Computed values

r2SCAN predicts that SmAl2C2 [P-3m1] has a hyperbolic window width ΔE of 1.20 eV, a CIELAB chroma of 4, a L* value of 56, an a* (redness/greenness) of -1, a b* color value (+ yellow, − blue) of -4 and a smallest principal plasma frequency ħω_p of 1.82 eV. r²SCAN+rVV10 predicts that Te7S2 [C2] has a K_0 of 23 GPa. HSE06 with spin-orbit coupling where it matters, over all directions predicts that ScAsSe2S [P2_1/m] has a CBM effective mass of 0.49 m_0. r²SCAN, from the Fermi surface gives UOs2 [Fd-3m] a mean plasma frequency of 2.68 eV. r2SCAN predicts that La2ZnSnO6 [P2_1/c] has a magnetic moment of 0.0 μB per atom. r²SCANh gives BaGa2O4 [Pna2_1] a magnetic moment of 0.0 μB per atom. rev-vdW-DF2 gives SnB2O3F2 [P31m] a magnetic moment of 0.0 μB per atom. r2SCAN gives LiMgGa2 [P42/mnm] a density of 3.90 g cm⁻³, an E_hull (compound itself excluded from the hull) of 222 meV atom⁻¹, a cohesive energy per atom of 2.30 eV per atom and an electronic DOS g(E_F) of 0.31 per eV per atom. r²SCAN with the coupling to phonons gives HgSn3SbAs [P2_1/m] a r2SCAN Sommerfeld coefficient of 11.74 mJ/(mol K²). r2SCAN gives the (01-11) surface of MgGa2N2 [P3m1] (remark: may be polar) a surface energy of 1.3 J m⁻². r²SCAN+rVV10 gives Li4In3AlSi4 [P-43m] a density of 3.69 g cm⁻³, an E_hull (compound itself excluded from the hull) of 31 meV atom⁻¹ and a cohesive energy per atom of 3.33 eV per atom. r²SCAN+rVV10 gives RbK2Na9Bi4 [P4/mmm] a direction-averaged CLTE at 300 K (full QHA with r2SCAN) of 59.3 ×10⁻⁶ K⁻¹, a fraction of the positive contribution to thermal expansion canceled by modes with negative Grüneisen parameters at 300 K (r2SCAN) of 0.00 % and an adiabatic barocaloric coefficient dT/dp at 300 K from r2SCAN with van der Waals corrections of 26.8 K/GPa. r2SCAN gives KNaSrHgSbAs [Pmc21] a shear modulus of 15 GPa and a Young's modulus of 37 GPa. r2SCAN gives ScTeS [P-1] a density of 4.31 g cm⁻³, an E_hull (compound itself excluded from the hull) of 129 meV atom⁻¹ and a cohesive energy per atom of 4.58 eV per atom. r2SCAN gives FePd4 [I4/m] a density of 11.01 g cm⁻³, an E_hull (compound itself excluded from the hull) of 26 meV atom⁻¹, a cohesive energy per atom of 4.34 eV per atom and an electronic DOS g(E_F) of 0.82 per eV per atom. r2SCAN gives Be2Al2CSe2S [Pmm2] (temperature: 300) a c-axis lattice thermal conductivity at 300 K from the Boltzmann transport equation with r2SCAN of 28.91 W m⁻¹ K⁻¹ and an increase in κ_L from natural abundance to isotopically pure at 300 K in r2SCAN of 22.4 %. r²SCAN+U gives graftonite Fe3(PO4)2 [P21/c] a density of 3.92 g cm⁻³ and an E_hull (compound itself excluded from the hull) of 15 meV atom⁻¹. Measurements on Fe3(PO4)2 (sarcopside, P21/c) find a density of 3.94 g/cm³ (calculated from X-ray cell). r²SCAN+rVV10 predicts that BeAl2Se4 [Pmn2_1] has a K_0 of 49 GPa. r2SCAN predicts that Cs2CuCdGaS4 [Ima2] has a V/N of 26 Å3/atom. r2SCAN predicts that YCo3O6 [P2_1/c] has a K_0 of 222 GPa. r²SCAN+rVV10 predicts that a Tl2PdAs4Se6S2(010) slab [P-1] (remark: perhaps lowered by a distortion) has a surface energy of 0.3 J m⁻². Ziman's formula (on r²SCAN's electron-phonon coupling, with PBEsol's spin-orbit correction) gives B27 HfB (spin-orbit: if heavy) a phonon-limited temperature coefficient of resistivity α (300 K) of 0.415 % per K. HSE06 gives YIrH6 [R-3m] a calculated band-gap energy of 2.9 eV. r2SCAN predicts that coesite (SiO2) [C2/c] has a K_0 of 105 GPa. As measured, it has a bulk modulus of 96 GPa (coesite (monoclinic), single crystal, X-ray diffraction P-V data). ensemble Monte Carlo (on r²SCAN's valleys corrected by HSE06) predicts that Mg2CdZnSe4 [I-42m] has a drop in electron drift velocity from its peak to its value at twice the peak field of 29 %, a maximum electron drift velocity of 1.82 10⁷ cm/s, a field strength at which the electron drift velocity rises to 90% of its maximum of 41 kV/cm, a Monte Carlo electron mobility along the field of 480 cm²/(V s), a field E_peak of maximum electron drift velocity of 54 kV/cm and an average electron energy at 100 kV/cm of 0.900 eV. r2SCAN gives LaFe6Pd2TlSb24 [R-3] a V/N of 23 Å3/atom. r²SCAN+U, with HSE06's ε∞ predicts that triclinic BiNiO3 has a static dielectric constant ε_0 of 24. r2SCAN gives Lu2Cu3Zn8Al6 [R-3m] a shear modulus of 71 GPa and a Young's modulus of 175 GPa. r²SCAN+rVV10 gives GaO(NO3) [Pca21] a formation energy of -1.0 eV per atom. r²SCAN+rVV10 gives a Cs2Te2S(10-1) slab [Cc] a surface energy of 0.3 J m⁻². the bands' velocities (r²SCAN, with PBEsol's spin-orbit correction) gives Ni2SbAs [P-6m2] (spin-orbit: if heavy) a plasma frequency (r2SCAN, with any SOC correction) of 5.93 eV. r2SCAN gives Sc4NbV3Ir8Sb8 [P-4] a density of 10.30 g cm⁻³, an E_hull (compound itself excluded from the hull) of 1 meV atom⁻¹ and a cohesive energy per atom of 5.58 eV per atom.